Task: estimate the LDA result for a (100)-oriented AuNi2 surface (space group C2/m) (19.6 Å film).
Answer: magnetic moment 0.37 Bohr magnetons per atom

Q: What does PBE give for a (001)-oriented Bi2Fe2CuAu surface (space group P-4m2) (7.6 Å film)?
A: The magnetic moment is 0.90 Bohr magnetons per atom.

Q: What does PBEsol give for FeNi (space group Pmma)?
A: The magnetic moment is 1.57 Bohr magnetons per atom.
Experimentally, FeNi (alloy, Fm-3m) has a saturation moment per atom of 1.64 μB (magnetic induction).

Q: What does LDA give for a (110)-oriented L21 Co2MnSb surface (4.2 Å film)?
A: The magnetic moment is 1.43 Bohr magnetons per atom.

Task: estimate the LDA result for alpha-titanium(III) chloride.
Answer: magnetic moment 0.25 Bohr magnetons per atom

Task: estimate the PBEsol result for MgCuO2 (space group Pmn21).
Answer: magnetic moment 0.19 Bohr magnetons per atom

Task: estimate the LDA (VWN) result for Al4NiCo2Rh (space group P4/mmm).
Answer: magnetic moment 0.05 Bohr magnetons per atom

Task: estimate the PBE+U result for the (11-20) surface of CuCrS2 (space group R3m) (6.9 Å film).
Answer: magnetic moment 0.75 Bohr magnetons per atom

Q: What does PBEsol give for a (001)-oriented VHfO4 surface (space group P2_1) (14.9 Å film)?
A: The magnetic moment is 0.17 Bohr magnetons per atom.

Task: estimate the PBEsol result for a (100)-oriented dimanganese antimonide surface (space group P4/nmm) (5.8 Å film) (remark: not the ground state).
Answer: magnetic moment 1.78 Bohr magnetons per atom

Task: estimate the PBEsol result for the (11-20) surface of PdNi (space group R-3m) (8.0 Å film).
Answer: magnetic moment 0.57 Bohr magnetons per atom

Task: estimate the vdW-DF2 result for a freestanding sheet of rhombohedral chromium(III) bromide (2 layers).
Answer: magnetic moment 0.75 Bohr magnetons per atom

Task: estimate the PBE result for a (0001) surface slab of metallic rhodium (about 11 Å thick, with Co for the outermost Rh).
Answer: magnetic moment 0.94 Bohr magnetons per atom

Q: What does PBEsol give for a (001) film of CoPt (about 9 Å thick ({10-10} on the underlying hexagonal axes), with Rh for the outermost Pt)?
A: The magnetic moment is 1.34 Bohr magnetons per atom.

Q: What does PBEsol give for a (11-20)-oriented CuCo surface (space group P-6m2) (8.6 Å film)?
A: The magnetic moment is 0.84 Bohr magnetons per atom.

Q: What does LDA give for Li2ReCl6 (space group R-3)?
A: The magnetic moment is 0.33 Bohr magnetons per atom.